Computed values

crystal	symmetry	system	functional	remark	result	observed
Ga₅InTe₅Se	-	atomically thin sheet, in-plane strain: +0.75%, biaxial	r2SCAN	-	theoretical direct gap Eg,dir 1.615 eV	-
Mo2Se3Te	P3m1	-	GW (G₀W₀@PBE)	doubtful	theoretical direct gap Eg,dir 1.466 eV	Mo2Se3Te (alloy, P63/mmc): optical gap 1.42 eV (1 layer, photoluminescence peak)
Li₂AsBiO₆	R3, no. 146	-	mBJ	doubtful	directionally averaged hole effective mass (harmonic mean) 3.229 m_0	-
AlSb	F-43m	-	PBEsol	-	theoretical bandgap 1.14 eV	band gap 1.6 eV
NaSn2As2	R-3m	-	r2SCAN+D3(BJ)	-	density of electronic states g(E) within roughly 0.2 eV on either side of the Fermi level 0.291 states/eV per atom	-
HfEuO₂S	P4/mmm, no. 123	-	PBEsol	-	mean atomic volume 16.7 Å³/atom	-
InI	Cmcm, no. 63	-	MACE-MPA-0 (machine-learned potential)	-	incompressibility 11 GPa	-
Ga₂NAs	P-4m2, no. 115	-	PBE	-	E_form -0.09 eV atom⁻¹	-